Simulation summary

| formula | space group | case | measured | theory | remark | result |
|---|---|---|---|---|---|---|
| Fr2NiH4 | I4/mmm | - | - | HLE17 | - | median energy of the optical transitions 8.617 eV |
| Co$_3$IrNi$_2$ | P2/m, #10 | - | - | LDA | - | density of states within about 0.2 eV of the Fermi level 1.334 states/eV per atom; spin polarisation near the Fermi level -46.97 %; largest spin moment on one atom 1.570 μB |
| LaRuPbSi | P21/m | - | - | HSE06 | - | volume 22.1 Å³/atom |
| Ag$_9$Zn$_2$ | C2/m, #12 | - | - | vdW-DF-cx | - | density of states within about 0.4 eV of the Fermi level 0.266 states/eV per atom |
| Au$_4$Ga$_3$Pb$_3$ | P3m1, #156 | - | - | revTPSS | - | density of states within about 0.2 eV of the Fermi level 0.348 states/eV per atom |
| Ti$_2$NbVO$_8$F$_2$ | Cm, #8 | - | - | HSE06 | - | energy of formation -2.97 eV/atom |
| C$_{10}$Br$_8$N$_2$ | P2$_1$/c, #14 | at 3 GPa | - | r²SCAN+D3(BJ) | - | computed smallest direct gap 2.444 eV |
| SrPb$_2$Te$_2$Se | Immm, #71 | - | - | GGA-PBEsol | - | transverse speed of sound in a polycrystal 1.810 km/s; elastic Debye temperature 187.9 K |
| MnAg$_3$Se$_4$ | I$\bar{4}$2m, #121 | spins alternating (101) planes | - | r²SCAN | - | density of states within about 0.4 eV of the Fermi level 0.489 states/eV per atom; largest spin moment on one atom 2.941 μB |
| Fe$_3$Sn$_2$Ge | P6/mmm, #191 | spins 120° order | - | GGA-PBEsol | - | mean distance to the nearest neighbour 2.556 Å |
| C$_{13}$H$_{10}$N$_4$Te$_5$ | C2, #5 | +1.5% biaxial strain in the (010) plane, other dimensions held | - | HSE06+D3 | - | mean distance to the nearest neighbour 1.295 Å; shortest distance from C to its first shell of neighbours 1.082 Å; longest distance from C to its first shell of neighbours 1.421 Å |
| MgHg2Zn3Te6 | Pmm2 | at 4 GPa | - | r²SCAN | - | hole mass (harmonic mean over directions) 0.237 m_e |
| Nb$_4$Rh$_4$As$_3$P | Pm, #6 | - | - | WC | - | density of states within about 0.4 eV of the Fermi level 0.646 states/eV per atom |
| RbPuCO$_5$ | P6$_3$/mmc, #194 | - | - | mBEEF | - | largest spin moment on one atom 3.268 μB |
| In2SnGeS4 | P2/m | - | - | SOGGA | - | energy of formation -0.37 eV/atom |
| Mo$_3$VS$_8$ | P$\bar{6}$m2, #187 | +0.75% biaxial strain in the (0001) plane | - | vdW-DF2 | - | density of states within about 0.4 eV of the Fermi level 0.155 states/eV per atom; spin polarisation near the Fermi level -25.33 %; largest spin moment on one atom 1.083 μB; energy relative to the unstrained cell 1.495 meV/atom; mean in-plane stress, positive in tension 1.532 GPa |
| LaCoZn$_3$ | Pm$\bar{3}$m, #221 | - | - | WC | - | net moment 0.04 μB/atom |
| C$_2$F$_6$Hg$_2$O$_6$S$_2$ | P$\bar{1}$, #2 | - | volume 15.53 Å³/atom (diffraction) | HSE06+D3(BJ) | - | volume 15.3 Å³/atom |
| Mg2ZnO3 | P21/m | - | - | HSE06 | doubtful: it includes the strain energy of another functional's geometry | energy of formation -2.36 eV/atom |
| Mg$_2$Y$_6$N | Fm$\bar{3}$m, #225 | -2.4% biaxial strain in the (001) plane, other dimensions held | - | r²SCAN | - | mean distance to the nearest neighbour 2.605 Å; shortest distance from Y to its first shell of neighbours 2.366 Å; longest distance from Y to its first shell of neighbours 2.391 Å |
| MnRuZn$_4$ | Immm, #71 | - | - | r²SCAN | not the ground state | volume 13.7 Å³/atom |
| Zr$_2$Ti$_2$Zn | Cmmm, #65 | - | - | PET-OMat-S (machine-learned potential) | - | bulk modulus 90 GPa |
| MnSeO$_4$ | Cmcm, #63 | -0.75% biaxial strain in the (001) plane | unstrained MnSeO4 (Pnma): volume 13.39 Å³/atom (diffraction) | r²SCAN | - | volume 13.1 Å³/atom |
| Hf$_2$TiSiO$_8$ | P2/m, #10 | at 6 GPa | - | optB88-vdW | doubtful | mean electron mass 1.28 m_e |